| Compound | Symmetry | Case | experiment | Functional | Remark | Result |
|---|---|---|---|---|---|---|
| InBi (indium monobismuthide) | P4/nmm | - | - | MS0 | doubtful | density of electronic states g(E) within roughly 0.2 eV on either side of the Fermi level 0.235 states/eV per atom; mean Fermi speed 6.830 10⁵ m/s |
| Xe (xenon) | Fm3̄m | at 4 GPa | Xe (solid) at ambient pressure: band gap = 9.3 eV (direct) | rev-vdW-DF2 | - | computed bandgap 6.13 eV |
| NiRhPdGa | F-43m | +2% biaxial strain in the (001) plane, other dimensions held | - | PBEsol | - | orbital moment m_orb of the most strongly magnetic element 0.085 μB; strain-induced change in total energy 12.71 meV per atom; avg. in-plane stress (+ = tension) 7.753 GPa |
| Hg2 Mg3 S4 Se1 | R3m | +1.5% shear strain between [11-20] and [0001] | - | r2SCAN | - | computed minimum direct band gap 0.922 eV |
| Ag1 Mg1 Sr2 | P2₁/m | - | - | WC | - | density of electronic states g(E) within roughly 0.2 eV on either side of the Fermi level 0.685 states/eV per atom |
| Al1 As3 Ga5 N3 | P3m1 | - | - | PET-OMAD-S (machine-learned potential) | - | arithmetic mean of the Voigt and Reuss shear moduli 36.92 GPa; E_VRH 98.27 GPa; C11 133.9 GPa; C12 72.61 GPa; C13 66.36 GPa; C33 205.5 GPa |
| TiVMn2S8 | P-1 | - | - | HSE06 | - | computed bandgap 0.00 eV |
| TiSHCl | R3m | -0.8% biaxial strain in the (0001) plane | - | HSE06+D3 | - | unit-cell parameter a 3.214 Å; c-axis lattice parameter 19.30 Å; mass per unit volume 3.357 g/cm3; avg. NN distance r_NN 2.157 Å; shortest Ti–neighbor distance in the first coordination shell 1.856 Å; longest Ti–X distance (X = first-shell neighbor) 1.856 Å |
| tetragonal zirconium(IV) oxide | - | +2.25% shear strain between [001] and [110] | ZrO2 (tetragonal, P42/nmc): refractive index = 2.05 (film, visible region, approximate) | HSE06+BSE | - | refractive index at λ = 589 nm from the Bethe–Salpeter equation 2.351 |
| Ag1 In1 O1 S1 | P2₁/c | - | - | PBEsol | - | mass per unit volume 5.898 g/cm3; avg. NN distance r_NN 2.288 Å; unit-cell parameter a 9.468 Å; lattice parameter b 5.636 Å; c-axis lattice parameter 5.717 Å; conventional unit cell angle β 91.53 ° |
| IrO₃ (iridium(VI) oxide) | R3̄c | +2% biaxial strain in the (11-20) plane | - | MACE-MPA-0 (machine-learned potential) | - | volume per atom 11.7 Å3/atom |
| Mn1 N3 Sr3 | P6₃/m | -1% biaxial strain in the (0001) plane | unstrained Mn1 N3 Sr3 (P63/m): a = 7.642 Å | r2SCAN | - | unit-cell parameter a 7.592 Å; c-axis lattice parameter 5.294 Å; mass per unit volume 4.521 g/cm3; avg. NN distance r_NN 2.122 Å; shortest Sr–neighbor distance in the first coordination shell 2.632 Å; longest Sr–X distance (X = first-shell neighbor) 2.784 Å |